compound	symmetry	system	theory	remark	volume [Å³/atom]	expt.
Au₄AsF	P4̄3m	-	GGA-PBEsol	-	23.5	-
B1 LuS	-	-	GGA-PBE	-	19.5	volume = 18.82 Å³/atom (diffraction)
Zn₄S₃Te	P3m1	-	MACE-MPA-0 (machine-learned potential)	-	22.3	-
MnCaB₄C₄	P4/m	-	GGA-PBEsol	-	9.7	-
perovskite-type RbNbO3	Amm2	-	r²SCAN	-	14.0	volume = 13.63 Å³/atom (300 K, diffraction)
delafossite AlCuO₂	R3̄m	-	PET-OMAD-S+D3(BJ) (machine-learned potential)	-	9.7	volume = 10.04 Å³/atom (diffraction)
HfLaNO₂	I2₁2₁2₁	-	GGA-PBEsol	-	13.6	-
RuHfSn₂O₆	Fm3̄m	-	SCAN	doubtful: the run may have ended in a false, metastable or unconverged electronic or spin state	12.8	-
L10 ZnPt	P4/mmm	-	PET-OMat-S (machine-learned potential)	-	14.6	volume = 14.40 Å³/atom (diffraction)
HgBr	P63mc	-	rev-vdW-DF2	-	32.2	HgBr (I4/mmm): volume = 30.00 Å³/atom (diffraction)
Ni₆CoMn	P4/mmm	(001) biaxial strain, ε = +1.5%	GGA-PBE	-	11.3	-
WSeTe	P6̄m2	-	PBE+D3(BJ)	-	22.0	-
NiIn4	Ccce	+2% biaxial strain in the (001) plane	GGA-PBEsol	doubtful: the cell's symmetry or starting geometry may have kept it from a lower structure	23.1	-
Ti	P6/mmm	at 12 GPa	CHGNet 0.3.0 (machine-learned potential)	-	15.2	Ti (P63/mmc) at ambient pressure: volume = 17.66 Å³/atom (diffraction)
WZ InP	-	-	GGA-PBE	-	26.4	InP (F-43m): volume = 25.03 Å³/atom (diffraction)
Ge-IV	-	-	GGA-PBE	-	22.2	Ge (Fd-3m): volume = 22.63 Å³/atom (298 K, diffraction)